Within r2SCAN+rVV10, Ba3SiO (Pnma, #62) is found to have a volume of 30.4 Å³/atom.
Within PBEsol, NiTc6Mo (P-6m2, #187) is found to have a net moment of 0.00 μB/atom.
BeZnP2ON4 (Cmc21, #36) was studied in r2SCAN, where its shear modulus equals 105 GPa and its Young's modulus equals 259 GPa.
Within r2SCAN, CaAl2GeO6 (P21/c) is found to have a density-of-states mass of the electrons of 0.43 mₑ, a density-of-states mass of the holes of 6.27 mₑ, an electrons' least distance to the next band, among the states near their edge of 1.65 eV, an electron mass in the lightest direction of 0.40 mₑ, an electron mass in the heaviest direction of 0.48 mₑ and a distance from the electrons' edge to the other spin's of 0.00 eV.
Within r2SCAN+rVV10, Lu2ZnS4 (P3m1) is found to have a density of 5.80 g/cm³, an energy above competing phases of 23 meV/atom and a cohesive energy of 5.23 eV/atom.
Within r2SCAN+rVV10, Hf3Se4 (P63/mmc, #194) is found to have a width of the hyperbolic range of photon energy of 0.03 eV, a chroma C* of 10, a lightness L* of 65, a redness a* of -2, a yellowness b* of -9 and a least plasma energy over polarisations of 1.43 eV.
AlMn2 (I4/mmm, #139) was studied in r2SCAN, for the best-conducting or the mean polarisation (remark: above a zero of ε1 at 2.23 eV that is too damped to count), where its energy of the lowest plasmon for the best-conducting or the mean polarisation equals 16.30 eV.
Ti3NbMoC5 (R3m) was studied in r2SCAN, where its energy of formation equals -0.74 eV/atom.
MoTe2 (P63/mmc, #194) was studied in HSE06+D3 (remark: without LO-TO splitting), where its top optical phonon equals 314 cm-1. When it is measured, the highest zone-centre phonon is 290 cm⁻¹ (micro-Raman).
Within r2SCAN+U, FeNbO4 (C2/m) is found to have a volume of 12.8 Å³/atom. In the lab, it shows a volume of 12.11 Å³/atom (diffraction).
γ-In2Se3 was studied in TASK, where its computed excess of the least direct gap over the band gap in TASK equals 0.00 eV.
HgCd3In2As2S4 (P1) was studied in HSE06, where its net moment equals 0.00 μB/atom.
Within r2SCAN, C54 TiGe2 (Fddd, #70) (spin-orbit: if heavy) is found to have a phonon-limited resistivity at 300 K along the best direction in r2SCAN, with any correction for spin-orbit coupling of 12.93 μΩ cm, a ratio of the highest to the lowest resistivity by direction in r2SCAN, with any correction for spin-orbit coupling of 1.19, a phonon-limited resistivity at 77 K by Ziman's formula of 1.72 μΩ cm, a rise of the phonon-limited resistivity with temperature at 300 K in r2SCAN, with any correction for spin-orbit coupling of 0.378 % per K, a Drude lifetime of the electrons at 300 K in r2SCAN, with any correction for spin-orbit coupling of 14.0 fs and a plasma energy in r2SCAN, with any correction for spin-orbit coupling of 5.02 eV.
Within HSE06, AlVO3 (R3c) (temperature: 600) (remark: without scattering by spins) is found to have a lattice thermal conductivity in its best direction at 600 K by the Boltzmann equation in HSE06 of 7.55 W/(m K), a mean lattice thermal conductivity with one isotope of each element at 600 K by the Boltzmann equation in HSE06 of 7.50 W/(m K), a lattice thermal conductivity along a at 600 K by the Boltzmann equation in HSE06 of 7.55 W/(m K), a lattice thermal conductivity along b at 600 K by the Boltzmann equation in HSE06 of 7.55 W/(m K) and a lattice thermal conductivity along c at 600 K by the Boltzmann equation in HSE06 of 7.40 W/(m K).
Al4CuO8H3 (P-6m2, #187) was studied in r2SCAN, where its computed band gap equals 2.94 eV.
Within anisotropic Eliashberg theory in PBEsol, MoScC2 (P63/mmc, #194) is found to have a superconducting temperature by anisotropic Eliashberg theory of 39.3 K.
NiBa3O4 (R-3, #148) was studied in r2SCAN+U, with HSE06's ε∞, where its static permittivity equals 21.9.
Within r2SCAN+DMFT at 600 K with no U on the anions and a fixed double counting, paramagnetic, from the conductivity under 0.5 eV, NiFe2GaTe2 (P63/mmc) (double counting: fixed, bands: r2scan, kelvin: 600, wavelength: 5000) is found to have a plasma energy of the conductivity under 0.5 eV by DMFT of 3.10 eV.
Within r2SCAN+rVV10, layered hexagonal MoMgN2 is found to have a shear modulus of 206 GPa and a Young's modulus of 493 GPa.
Within harmonic phonons in HSE06 (with PBEsol+U's Born charges), V4CaSrO8 (C2, #5) (element: Sr) is found to have a lowest optical phonon at Γ (negative if imaginary) by HSE06 of 118 cm⁻¹, a highest phonon at Γ without the LO shift by HSE06 of 691 cm⁻¹, a lowest phonon among the waves that double the cell (negative if imaginary) by HSE06 of 63 cm⁻¹, a most imaginary phonon (negative, or 0 if there is none) by HSE06 of 0 cm⁻¹, a top of the phonon spectrum by HSE06 of 723 cm⁻¹ and a mean phonon frequency by HSE06 of 360 cm⁻¹.
Within r2SCAN+rVV10, Be7Ag2Te8 (P-4m2, #115) is found to have a computed band gap of 1.33 eV.
BeAl2C2 (P63/mmc) was studied in r2SCAN, where its volume equals 10.1 Å³/atom.
Within r2SCAN, Be9O6N2 (P63/mmc, #194) is found to have a bulk modulus of 222 GPa.
Within Boltzmann equation in r2SCAN, CuPt-ordered AlGaAs2 (R3m, #160) (temperature: 300) is found to have a mean lattice thermal conductivity in r2SCAN at 300 K of 42.8 W/(m K), a lattice thermal conductivity in its worst direction at 300 K by the Boltzmann equation in r2SCAN of 38.16 W/(m K), a ratio of the best direction's lattice thermal conductivity to the worst's at 300 K by the Boltzmann equation in r2SCAN of 1.18, a mean width of the phonons, as a share of their frequency, at 300 K by the Boltzmann equation in r2SCAN of 0.30 % and a share of the lattice thermal conductivity that is tunnelling between modes at 300 K by the Boltzmann equation in r2SCAN of 0.00 %. Measurements on Al0.5Ga0.5As (alloy, F-43m) find a thermal conductivity of 11 W/(m K) (alloy).
Within the bands' velocities (r2SCAN, with PBEsol's spin-orbit correction), Th3Si2Se (Immm, #71) (spin-orbit: if heavy) is found to have a plasma energy in r2SCAN of 4.11 eV.
Within Eliashberg theory (on r2SCAN's linear response, with PBEsol's spin-orbit correction), Pd2Te3 (R-3m, #166) is found to have a Sommerfeld coefficient γ in r2SCAN, with any correction for spin-orbit coupling of 6.61 mJ/(mol K²), a superconducting temperature by anisotropic Eliashberg theory in r2SCAN, with any correction for spin-orbit coupling of 0.6 K, an electron-phonon coupling λ of 0.47, a superconducting temperature by isotropic Eliashberg theory in r2SCAN, with any correction for spin-orbit coupling of 0.4 K, a London penetration depth without defects in r2SCAN, with any correction for spin-orbit coupling of 59 nm and a coherence length without defects in r2SCAN, with any correction for spin-orbit coupling of 1419 nm.
Mn3Al2Si4 (Cmcm) was studied in r2SCAN, where its largest atomic moment equals 1.48 μB, its magnetisation equals 0.00 T and its size of the spin polarisation at Fermi level equals 0.00 %.
Bi3Pb (P-3m1, #164) was studied in r2SCAN+rVV10, where its energy of formation equals 0.01 eV/atom.
Within r2SCAN+rVV10, MgGe2As2Se2 (R-3m) is found to have a net moment of 0.00 μB/atom.
Ta2O3 (R-3, #148) was studied in r2SCAN, where its volume equals 13.6 Å³/atom.
Within r2SCAN, Sn4Sb (R-3m, #166) is found to have a phonon-limited resistivity at 300 K of 18.7 μΩ cm.
Mg3CuO4 (I41/acd, #142) was studied in r2SCAN+U+rVV10, where its computed least direct gap equals 1.82 eV.